Calculated properties

We ran PET-MAD-S 1.6 (machine-learned potential) on Hf3 S4 (space group C2/m) and found that its volume is 19.4 Å³ per atom.
When Ge6 Pb1 Si1 (space group Amm2) is calculated with DFT (LDA), the volume is 24.4 Å³ per atom.
When Cl1 Mg2 P1 (space group P3m1) is calculated with DFT-PBE, the volume is 22.0 Å³ per atom.
When boron subarsenide (B6As) is calculated with PET-OMat-S (machine-learned potential), the volume is 9.3 Å³ per atom.
We ran DFT-r2SCAN on C5 Ge3 Si7 Sn1 (space group Cm) and found that its volume is 14.5 Å³ per atom.
We ran PBE+D3 on Al2 Ge1 I2 Pb1 (space group P3m1) and found that its volume is 29.2 Å³ per atom.
We ran DFT-PBEsol on Ag4 Co1 Cu8 Ni3 (space group P3m1) and found that its volume is 12.6 Å³ per atom.
When ilmenite-type NaNbO3 is calculated with r²SCAN+D3(BJ), the volume is 12.6 Å³ per atom. Experimentally, it has a volume of 12.83 Å³/atom (diffraction).
When fluorite-type SrCl2 (space group Fm-3m) is calculated with DFT-PBE, the volume is 29.6 Å³ per atom. As measured, it has a volume of 28.30 Å³/atom (diffraction).
We ran DFT-r2SCAN on Ag1 In1 Ni1 (space group P3m1) and found that its volume is 16.0 Å³ per atom.
When Sn2GeSiO8 (space group C2/m) is calculated with MACE-MPA-0 (machine-learned potential), the volume is 10.6 Å³ per atom.
We ran DFT-r2SCAN on BaCl2 (space group Pnma) and found that its volume is 29.6 Å³ per atom. As measured, BaCl2 (Pnma) has a volume of 29.24 Å³/atom (diffraction).
We ran GFN1-xTB (tight binding) on Al5 As6 Ga1 (space group C2/m) (remark: doubtful: it relaxed to a cell whose proportions differ from the given one's by over 8%) and found that its volume is 17.2 Å³ per atom.
We ran DFT-PBEsol on Mg3SSe2 (space group I-4m2) and found that its volume is 24.9 Å³ per atom.
When Ge1 Pt6 Si2 (space group P-6) is calculated with DFT-r2SCAN, the volume is 14.9 Å³ per atom.
When K4Ta3NbS12 (space group R3m) is calculated with PET-MAD-S 1.6 (machine-learned potential), the volume is 23.3 Å³ per atom.
We ran DFT-PBEsol on C1 Nb1 (space group P6_3/mmc) and found that its volume is 11.3 Å³ per atom. Experiment gives C1 Nb1 (Fm-3m) a volume of 11.16 Å³/atom (diffraction).
When RbRu2Ge2 (space group Fddd) is calculated with DFT-PBE, the volume is 22.3 Å³ per atom.
When Al2 Ga1 Sb3 (space group Cc) is calculated with DFT-r2SCAN, the volume is 29.3 Å³ per atom.
We ran MACE-MPA-0 (machine-learned potential) on O2 Ti1 (space group Pnma) and found that its volume is 17.3 Å³ per atom. Experiment gives O2 Ti1 (P42/mnm) a volume of 10.41 Å³/atom (diffraction).
When Si3 Ti3 V1 W1 (space group P6_322) is calculated with optB88-vdW, the volume is 14.9 Å³ per atom.
We ran DFT-r2SCAN on Bi2 Na2 O1 S3 (space group Imm2) and found that its volume is 21.6 Å³ per atom.
We ran DFT-r2SCAN on S1 Se7 Si3 Sn1 (space group P1) and found that its volume is 27.5 Å³ per atom.
When K1 Li1 O6 Ta2 (space group R3) is calculated with MACE-MPA-0+D3(BJ) (machine-learned potential), the volume is 12.4 Å³ per atom.